DFT results

PBEsol predicts that a 2D slab of ScBCO (lattice fixed to that of InBCO) has a nearest-neighbor distance averaged over all atoms of 1.820 Å, a geometric thickness (center to center of the outermost atoms) of 3.063 Å and an average distance from the Sc site to its 4 nearest neighbors of 1.987 Å.

PBE gives B20 NiSi (P213) a formation energy per atom of -0.41 eV/atom. In the lab, NiSi (Pnma) shows a formation enthalpy of -20.5 kcal/mol (298 K, listed as formation energy).

PET-OMat-S (machine-learned potential) predicts that Pd3Al7 (Im-3m, No. 229) has a formation energy per atom of -0.55 eV/atom.

r2SCAN predicts that tetragonal BaTiO3 (P4mm) (remark: doubtful: it includes the strain energy of another functional's geometry) has a formation energy per atom of -3.37 eV/atom. When BaTiO3 (P4mm) is measured, the formation enthalpy is -1660 kJ/mol (298 K, Barin's thermochemical tables).